First-principles data

AlGaN₂ [Pna2₁, #33], ion: Li, by: interstitial, directions: 1
functional: HSE06 (on a learned potential's structures, which DFT didn't relax again where its forces were small, with any size correction from that potential's own relaxations, and in HSE06's lattice)
lithium interstitial migration energy along the most favorable pathway (HSE06): 1.38 eV

NdNiAl2 [Cmcm]
functional: r²SCAN
mean formation energy of a set of vacancies: 2.15 eV

Sn₃GeO₈ [Immm, #71], interstitial F atom
functional: r2SCAN, against HSE06's band edges
donor ionization energy: 0.99 eV
defect acceptor level above the valence band edge: 1.89 eV
energy separation between the deepest defect level and the nearest band edge: 0.99 eV

Bi₈Ga₁₅NbP₈ [C2, #5]
functional: HSE
calculated E_gap: 0.9 eV

LaPd2Zn [Pnma]
functional: r²SCAN
volume per atom: 19 Å³/atom

Cs3Ca2I2Cl5 [I4/mmm]
functional: HSE
calculated Eg^dir: 5.51 eV
calculated band gap with SOC: 5.17 eV

Lu2MgSe4 [Fd-3m], interstitial H
functional: r2SCAN+rVV10, against HSE06's band edges
E_f(H_i⁺, EF = E_VBM): 0.56 eV

GaY₃O(100) surface [Pnma, #62]
functional: r²SCAN
remark: on (100), next to Y
E_ads(dissociated H₂, adjacent fragments, r2SCAN): -2.03 eV

beta-GaS [P63/mmc]
functional: HSE
calculated Eg^dir: 2.71 eV
calculated band gap with SOC: 2.40 eV
expt.: smallest direct gap = 3.05 eV (hexagonal), band gap = 2.53 eV (beta polytype, hexagonal, 300 K, photomodulated reflectance)

IrPmSi₂(131) surface [Cmcm, #63]
functional: r²SCAN
workfunction: 4.0 eV

Zr2PSe2 [R-3m], (0001) surface
functional: r2SCAN+D4
E_surf: 0.1 J m⁻²

Cd₂Ni₂MgTb₂ [Cmmm, #65]
functional: r²SCAN
shear modulus: 28 GPa
E-modulus: 72 GPa

Ta₈MnLa₇O₈N₁₆(310) surface [P1, #1]
functional: r²SCAN
E_surf: 1.5 J m⁻²

VNdGe₃(101̄0) surface [P6₃/mmc, #194]
functional: GGA-PBEsol
E_surf: 1.1 J m⁻²

EuZn2Sb2 [P-3m1], (0001) surface
functional: r²SCAN
remark: on (0001), next to Zn
ΔE‡_diss(NH₃*, r²SCAN): 3.39 eV
DFT-r2SCAN reaction barrier for NH₃ dissociation starting from the free molecule and clean surface: 2.63 eV
r2SCAN saddle-point energy for NH₃ dissociation: 2.632 eV

V20GaSi4C7 [Cmm2], (201) surface
functional: r²SCAN
E_surf: 2.7 J m⁻²